DFT results

Li2Fe3SbO8 (P63mc, no. 186) | PBEsol+DMFT at 600 K, paramagnetic | largest instantaneous local moment along one axis by DMFT: 4.74 μB | paramagnet's largest lasting local moment along one axis by DMFT: 4.7 μB | gap of the paramagnet by DMFT: 3.1 eV
Mn3Ti3O8 (P2221, no. 17) | PBEsol+DMFT at 600 K, paramagnetic | largest instantaneous local moment along one axis by DMFT: 4.84 μB | paramagnet's largest lasting local moment along one axis by DMFT: 4.8 μB | gap of the paramagnet by DMFT: 0.9 eV
cesium cobalt trichloride (P63/mmc, no. 194) | PBEsol+DMFT at 600 K, paramagnetic | largest instantaneous local moment along one axis by DMFT: 2.89 μB | paramagnet's largest lasting local moment along one axis by DMFT: 2.9 μB | gap of the paramagnet by DMFT: 3.8 eV
Li2Mn3O(BO3)2 (Cc) | PBEsol+DMFT at 600 K, paramagnetic | largest instantaneous local moment along one axis by DMFT: 4.85 μB | gap of the paramagnet by DMFT: 4.2 eV
NaAgMnI4 (I-4) | PBEsol+DMFT at 600 K, paramagnetic | largest instantaneous local moment along one axis by DMFT: 4.85 μB | paramagnet's largest lasting local moment along one axis by DMFT: 4.8 μB | gap of the paramagnet by DMFT: 3.3 eV
Ca2MnTaO6 (P21/m, no. 11) | PBEsol+DMFT at 600 K, paramagnetic | largest instantaneous local moment along one axis by DMFT: 3.99 μB | paramagnet's largest lasting local moment along one axis by DMFT: 3.9 μB | gap of the paramagnet by DMFT: 1.5 eV
strontium manganite (Pm-3m, no. 221) | PBEsol+DMFT at 600 K, paramagnetic | largest instantaneous local moment along one axis by DMFT: 3.12 μB | paramagnet's largest lasting local moment along one axis by DMFT: 2.9 μB | gap of the paramagnet by DMFT: 1.4 eV; vs observed: SrMnO3 (4H hexagonal perovskite, P63/mmc): band gap = 2.5 eV (film, UV-Vis transmission)
Cs2AgCrI6 (R-3m) | PBEsol+DMFT at 600 K, paramagnetic | largest instantaneous local moment along one axis by DMFT: 3.70 μB | paramagnet's largest lasting local moment along one axis by DMFT: 3.5 μB | gap of the paramagnet by DMFT: 0.7 eV
inverse spinel nickel gallate (Imma, no. 74) | PBEsol+DMFT at 600 K, paramagnetic | largest instantaneous local moment along one axis by DMFT: 1.91 μB | paramagnet's largest lasting local moment along one axis by DMFT: 1.9 μB | gap of the paramagnet by DMFT: 3.4 eV; vs observed: NiGa2O4 (alloy, Fd-3m): band gap = 3.8 eV (film, spectroscopic ellipsometry)
triple perovskite barium cobalt niobate | PBEsol+DMFT at 600 K, paramagnetic | largest instantaneous local moment along one axis by DMFT: 2.89 μB | paramagnet's largest lasting local moment along one axis by DMFT: 2.9 μB | gap of the paramagnet by DMFT: 2.2 eV
LiMnTiBr6 (P312, no. 149) | PBEsol+DMFT at 600 K, paramagnetic | largest instantaneous local moment along one axis by DMFT: 4.88 μB | paramagnet's largest lasting local moment along one axis by DMFT: 4.9 μB | gap of the paramagnet by DMFT: 0.6 eV
Tb2NiMnO6 (P21/c, no. 14) | PBEsol+DMFT at 600 K, paramagnetic (remark: 4f moments left out; 4f levels left out) | largest instantaneous local moment along one axis by DMFT: 3.15 μB | paramagnet's largest lasting local moment along one axis by DMFT: 3.0 μB | gap of the paramagnet by DMFT: 2.7 eV